Simulation summary

[PBEsol] barium strontium palladium arsenide BaSrPd2As2 (space group P-3m1): intrinsic resistivity at 300 K = 46 μΩ-cm
[PBEsol] Ag2MgHgF6 (space group R-3): Debye characteristic temperature from elastic data = 188.4 K
[PBEsol] scandium telluride ScTe (space group P63/mmc), +0.8% biaxial strain in the (0001) plane: density of states N(E) averaged over approximately EF ± 0.2 eV = 0.549 states/eV per atom, E(ε) − E(0) = 0.788 meV/atom, mean in-plane stress (negative in compression) = 0.634 GPa
[r2SCAN] B3N2P (space group I-4m2), -2.4% uniaxial strain along [110], other dimensions held: calculated band gap Eg = 1.2 eV
[DD-RSH-CAM] RbBrF2 (space group P63/mmc), +0.75% shear strain between [0001] and [1-100]: calculated band gap Eg = 8.0 eV
[PET-MAD-S 1.6 (machine-learned potential)] lithium indium aluminum sulfide Li3InAl2S6 (space group I-4): lowest ω_opt(Γ) (< 0 if imaginary) = 61.81 cm⁻¹
[PBEsol] wurtzite CdSe (space group P63mc): average volume per atom = 28 Å³/atom [expt.: volume = 28.05 Å³/atom (diffraction)]
[PBEsol] TiRuFeGe (space group F-43m): average volume per atom = 13 Å³/atom
[HSE06] Pb7Ge4Si (space group P3m1): density of states N(E) averaged over approximately EF ± 0.4 eV = 0.272 states/eV per atom
[vdW-DF2] Zr-Au compound ZrAu (space group Cmcm): density of states N(E) averaged over approximately EF ± 0.2 eV = 1.316 states/eV per atom, mean Fermi velocity ⟨vF⟩ = 2.211 10⁵ m/s
[PBEsol] NiLaGe2Si (space group I4mm): formation energy per atom = -0.7 eV/atom
[LDA] cadmium mercury sulfide CdHgS2 (space group P-4m2), at 8 GPa (remark: without LO-TO splitting): top zone-centre optical mode = 333 cm⁻¹
[r2SCAN+D4+SOC] C3FN (space group P21/m): average volume per atom = 15 Å³/atom
[RS-DDH] lead tin bromide Pb2SnBr6 (space group R-3m), at 4 GPa: calculated band gap Eg = 2.9 eV
[r2SCAN] tin hafnium oxide SnHfO3 (space group R-3c): conduction-band effective mass = 0.41 m_e
[r2SCAN+D3(BJ)] SiSe2 (space group I4/mcm): calculated band gap Eg = 1.9 eV [expt.: SiSe2 (phase not stated): band gap = 2.4 eV]